IrTbGe (Pnma), element: Ge
functional: r2SCAN, harmonic
r2SCAN-calculated lowest optical vibrational frequency at Γ (minus sign for imaginary modes): 69 cm-1
max. phonon frequency at q = 0 (r2SCAN, without NAC): 232 cm-1
lowest cell-doubling phonon frequency (r2SCAN, negative if imaginary): 37 cm-1
most negative vibrational frequency with the r2SCAN meta-GGA (0 if all frequencies are real): 0 cm-1
r²SCAN maximum phonon frequency ω_max: 240 cm-1
centre of gravity of the r²SCAN vibrational density of states: 133 cm-1

α-TeO2 (P41212)
functional: HSE06
magnetic moment per atom: 0.0 μ_B/atom

SbTeI (C2/m)
functional: r2SCAN+D4
volume: 36 Å^3/atom
experiment: volume 34.63 Å³/atom (diffraction)

ordered RbNaSnSbBr₀.₅Cl₀.₅ (R3m), temperature: 600, bands: hse06, carriers: electrons, doping: 19
functional: phonons at Γ and the response to a field (r2SCAN)
total (electronic + ionic) dielectric constant passed to AMSET: 10.9
effective polar phonon energy: 17 meV